Computed values

With GAM, we obtain for the point defect Si_C in Y2CS [P63/mmc, no. 194] (1 in every 8 substituted) (remark: doubtful: it includes the strain energy of another functional's geometry) a substitution energy E_sub of 0.24 eV. In experiments on PtAl2 (Fm-3m), the formation enthalpy is -252 kJ/mol (quoted from the de Boer and Pretorius compilations). With r²SCAN+SOC, we obtain for CaF2-type platinum dialuminide (remark: doubtful: it includes the strain energy of another functional's geometry) a formation enthalpy of -0.96 eV atom⁻¹. Calculations on a neutral In vacancy (10-fold site) in Ba4SrIn6 [P-6m2] (33-atom cell) with r2SCAN yield a density of states within about 0.4 eV of the Fermi energy of 0.641 states/eV per atom. Calculations on Ta2Re2W3 [Cm, no. 8] with PET-OMAD-S (machine-learned potential) yield a bulk elastic modulus of 281 GPa. Calculations on PbCd2Se3 (010) [C2/c, no. 15] (18.5 Å thick layer) with LDA (remark: doubtful: it includes the strain energy of another functional's geometry) yield an E_surf of 0.56 J/m2. Calculations on InCrS3 [Cmc21, no. 36] with rVV10 yield a bulk elastic modulus of 47 GPa. Calculations on CdHg2Te3 [Cc, no. 9] with PBEsol yield a computed bandgap energy of 0.00 eV. With r2SCAN, we obtain for Sc6FeSe2 [P-62m, no. 189] a V/N of 19.5 Å³/atom. With r2SCAN, we obtain for TiVO4 [I41md, no. 109] a formation enthalpy of -2.99 eV atom⁻¹. With r2SCAN, we obtain for Na3Sr3Sb2Bi (10-10) [P-62m, no. 189] (21.3 Å thick layer) an E_surf of 0.66 J/m2. Calculations on Sr2ScBiO6 [R-3, no. 148] with PBEsol yield a highest zone-center phonon frequency of the computed cell of 694.4 cm^-1. Calculations on a (11-20)-oriented slab of NiF3 (nickel trifluoride) (around 10 angstroms thick, outermost fluorine swapped out for chlorine) with HSE06 yield an electron affinity of 6.56 eV. Calculations on the point defect Bi_Cd (next to 4 Se) in MgCd4S3Se2 [Cm, no. 8] (1 in every 12 substituted) with r2SCAN yield a unit cell dimension a of 7.246 Å, a unit cell dimension b of 4.204 Å, a unit cell dimension c of 17.61 Å, an avg. dopant–NN distance (4 neighbors) of 2.915 Å and a volumetric strain based on volume per atom of 1.619 %. With r2SCAN, we obtain for the point defect Cl_P in Ti5SbP2 [I4/mcm, no. 140] (with 25% chlorine) a density of states within about 0.4 eV of the Fermi energy of 0.564 states/eV per atom. With HSE06, we obtain for a neutral In vacancy in Sr3RhIn3Sn2 [P31m] (27-atom cell) (remark: doubtful: the average over energy may be far from the value at the Fermi level itself, and can even change the other way) a density of states within about 0.4 eV of the Fermi energy of 0.427 states/eV per atom. With WC, we obtain for the point defect Cu_V in L12 VRh3 (1 in every 8 substituted) a density of states within about 0.4 eV of the Fermi energy of 0.847 states/eV per atom.